Calculated properties

hexagonal NaZn2 in P6/mmm, hexagonal, at 8 GPa; PBEsol (remark: doubtful); mean magnitude of the group velocity on the Fermi surface: 9.781 10⁵ m/s
Heusler TiCo2Sn in Fm-3m, cubic; PBE; mean magnitude of the group velocity on the Fermi surface: 3.305 10⁵ m/s; highest spin moment of any atom: 1.053 Bohr magnetons [measured: ordered moment 1.03 μB (for Co, Moment per Co)]